Computed values

Calculations on Sn4SiGe3O16 (Immm, #71) with PBEsol yield a mean atomic volume of 10.6 A^3/atom.
Calculations on magnesium zinc telluride (MgZnTe2) (P-4m2, #115) with PET-OMat-S (machine-learned potential) yield a mean atomic volume of 32.0 A^3/atom.
Calculations on 4H-PbI2 with r2SCAN+rVV10 yield a mean atomic volume of 42.4 A^3/atom. In experiments on it, the volume is 41.84 Å³/atom (diffraction).
Calculations on zirconium bromide (ZrBr4) (P2/c, #13) with PBE+D3(BJ) yield a mean atomic volume of 32.2 A^3/atom.